Calculated properties

With DFT-PBE, we obtain for LiIrF6 (R-3) a density of 4.742 g/cm³, a mean distance to the nearest neighbour of 1.932 Å, a lattice constant a of 5.263 Å, a lattice constant c of 13.71 Å and a mean distance from the Ir site to its 6 nearest neighbours of 1.915 Å. When LiIrF6 (R-3) is measured, a = 5.061, c = 13.626 Å (diffraction). Calculations on NaKH2O2 (Pm, monoclinic) with DFT-PBEsol yield a volume of 13 Å³ per atom. Calculations on Ga4GeTe7 (P-3m1, trigonal) with r2SCAN+rVV10 yield a density of states within about 0.4 eV of the Fermi level of 0.375 states/eV per atom. With DFT (LDA), we obtain for Pb2GeSi (R3m, rhombohedral) a density of 8.013 g/cm³, a mean distance to the nearest neighbour of 2.544 Å, a lattice constant a of 3.646 Å, a lattice constant c of 27.82 Å and a mean distance from the Pb site to its 4 nearest neighbours of 3.301 Å.